DFT results

BKS (force field) predicts that beta-quartz SiO2 (-2.25% [0001] uniaxial strain) has a volume of 13.8 Å³/atom. Experiment gives unstrained SiO2 (P6222) a volume of 13.23 Å³/atom (diffraction).
PET-OMat-S (machine-learned potential) gives AuIn4Sb5 [Cm, no. 8] a volume of 35.1 Å³/atom.
MACE-MPA-0+D3(BJ) (machine-learned potential) gives SnSi2S6 [C2] a volume of 22.8 Å³/atom.
DFT (PBEsol) gives AlIn3P3As [P3m1, no. 156] (-0.75% [0001] uniaxial strain) a volume of 24.6 Å³/atom.
DFT (LDA) predicts that Tl3Mg2As3 [P4mm, no. 99] has a volume of 22.7 Å³/atom.
SevenNet-l3i5 (machine-learned potential) gives Cr2LaB6 [Immm, no. 71] a volume of 9.6 Å³/atom.
PW91 predicts that ordered Ge0.75Si0.25 [P3m1, no. 156] (-1.5% (0001) biaxial strain) has a volume of 22.3 Å³/atom.
DFT (PBEsol) gives ordered Sn0.3Ge0.7 [R3m, no. 160] (+1.5% (0001) biaxial strain) a volume of 27.5 Å³/atom.
LAK gives NaSbTe2 [R-3m, no. 166] a volume of 33.2 Å³/atom.
DFT (PBEsol) gives GaAlCO [R3m, no. 160] (under an applied pressure of 20 GPa) a volume of 10.6 Å³/atom.
DFT (PBE) gives B20 AlPt (under an applied pressure of 12 GPa) a volume of 14.1 Å³/atom.
DFT (PBEsol) gives CdVO3 [Cmmm] a volume of 16.0 Å³/atom. Experimentally, CdVO3 (Pnma) has a volume of 13.39 Å³/atom (diffraction).